neodymium-doped wurtzite AlN (33.3% of cation sites) (cell and ions relaxed to zero stress, single Al<sub>32</sub>Nd<sub>16</sub>N<sub>48</sub> SQS cell) was studied in r²SCAN+rVV10 (remark: the same calculation in HSE06 missed its lab check; 4f levels left out), where its calculated bandgap (counting any defect levels) equals 2.56 eV.

Al-doped ferroelectric orthorhombic HfO<sub>2</sub> (Pca2_1, 12.5% of cation sites) with charge-compensating vacancies on 3.12% of the O sites and the dopants successively filling adjacent cation planes perpendicular to the a axis (σ = 0, Hf<sub>28</sub>Al<sub>4</sub>O<sub>62</sub> supercell) was studied in HSE (remark: not checked against measurements; the polar phase is strongly distorted), where its calculated bandgap (counting any defect levels) equals 5.85 eV.

Ti/C co-substituted wurtzite Al<sub>0.67</sub>Sc<sub>0.33</sub>N (8.33% of cation sites Ti, 8.33% of anion sites C) (cell and ions relaxed to zero stress, single Al<sub>28</sub>Sc<sub>16</sub>Ti<sub>4</sub>C<sub>4</sub>N<sub>44</sub> SQS cell) was studied in r²SCAN+rVV10 (remark: the same calculation in HSE06 missed its lab check), where its calculated bandgap (counting any defect levels) equals 2.63 eV.

rock-salt AlN co-doped with 25 at.% Zn and 12.5 at.% Ta (cation basis) (cell and ions relaxed to zero stress, single Al<sub>30</sub>Zn<sub>12</sub>Ta<sub>6</sub>N<sub>48</sub> SQS cell) was studied in HSE06 on r²SCAN+rVV10 geometries (remark: this method missed its lab check), where its calculated bandgap (counting any defect levels) equals 2.03 eV.

Within HSE06 on r²SCAN+rVV10 geometries, Pca2₁ HfO<sub>2</sub> ((001) film under -1% biaxial strain, lowest of the unconstrained polarization-reversal paths found, 32 f.u. reversed) is found to have a calculated bandgap (at the transition state) of 6.22 eV.

Within r²SCAN, wz-GaN:Ca,Ta with 4.17% Ca and 2.08% Ta as percentages of all cation sites (cell and ions relaxed to zero stress, single Ga<sub>45</sub>Ca<sub>2</sub>TaN<sub>48</sub> SQS cell) (remark: the same calculation in HSE06 missed its lab check) is found to have a calculated bandgap (counting any defect levels) of 2.15 eV.

ZrO<sub>2</sub> (polar orthorhombic Pca2₁) doped with Zn on 3.12% of the cation sublattice and charge-balanced by vacancies on 1.56% of O sites ((111) film, ε<sub>xx</sub> = ε<sub>yy</sub> = 0%, single SQS cell (Zr<sub>31</sub>ZnO<sub>63</sub>)) was studied in HSE06 on r²SCAN+rVV10 geometries (remark: not checked against measurements), where its calculated bandgap (counting any defect levels) equals 5.04 eV.

rs-ZnO with 25 cation% Ca (cell and ions relaxed to zero stress, single Zn<sub>36</sub>Ca<sub>12</sub>O<sub>48</sub> SQS cell) was studied in HSE06 on r²SCAN+rVV10 geometries (remark: this method missed its lab check), where its calculated bandgap (counting any defect levels) equals 3.40 eV.

Th2S3-type Ti<sub>2</sub>O<sub>3</sub> was studied in r²SCAN+rVV10//rev-vdW-DF2 (remark: on a k-mesh that can miss the band edges), where its calculated bandgap equals 0.35 eV. In experiments on Ti2O3 (corundum, R-3c), the band gap is 0.2 eV (optical conductivity).

Within HSE06 on r²SCAN+rVV10 geometries, polar orthorhombic (Pca21) Hf<sub>0.5</sub>Zr<sub>0.5</sub>O<sub>2</sub> with Si on 6.25% of the cation sites ((111) film, ε<sub>xx</sub> = ε<sub>yy</sub> = -1%, single SQS cell (Hf<sub>15</sub>Zr<sub>15</sub>Si<sub>2</sub>O<sub>64</sub>)) (remark: not checked against measurements) is found to have a calculated bandgap (counting any defect levels) of 5.73 eV.

Within HSE06 on r²SCAN+rVV10 geometries, wurtzite GaN with Sc on 20.8% of the cation sites (stress-free, one quasi-random Ga38Sc10N48 cell) (remark: this method missed its lab check) is found to have a calculated bandgap (counting any defect levels) of 3.63 eV.

wz-AlN:Ca,Ge with 8.33% Ca and 8.33% Ge as percentages of all cation sites (cell and ions relaxed to zero stress, single Al<sub>40</sub>Ca<sub>4</sub>Ge<sub>4</sub>N<sub>48</sub> SQS cell) was studied in HSE (remark: this method missed its lab check), where its calculated bandgap (counting any defect levels) equals 3.88 eV.